1. zinc-blende SiGe (F-43m), +2.25% uniaxial strain along [110]: DFT (PBEsol) volume 22 Å³ per atom
2. Mo2Pd5Ir (Amm2), under +3.38% shear between [100] and [001]: SevenNet-0 (machine-learned potential) lowest optical phonon at the zone centre (negative if imaginary) 62.64 cm⁻¹
3. Hf2SnS2Se4 (P3m1): GW (G0W0@PBEsol) calculated smallest direct gap 2.036 eV
4. ordered InTa0.5Nb0.5O4 (P2), -1.5% equibiaxial strain in (010): DFT (PBEsol) (remark: without LO-TO splitting) highest zone-center phonon frequency 809 cm⁻¹
5. ZnRuAs (P4/nmm): DFT (PBEsol) formation energy -0.2 eV per atom
6. ZnRh2Pt (I4/mmm): DFT (r2SCAN) calculated band gap 0.0 eV
7. Nb2VW (Fm-3m): PBEsol+DMFT calculated band gap 0.0 eV
8. AlSeCl7 (P1): rVV10 volume 26 Å³ per atom [observed: volume = 28.02 Å³/atom (diffraction)]
9. WTaAl10 (P312): DFT (PBEsol) bulk modulus 125 GPa
10. Mg2BiN3 (Cmc21): DFT (PBEsol) highest zone-centre vibration of the computed cell 620.4 cm⁻¹
11. ordered CdS0.4Se0.6 (Imm2): hybrid DFT (HSE06) calculated smallest direct gap 1.657 eV
12. CdSb2S4 (C2/m): vdW-DF-C09 volume 23 Å³ per atom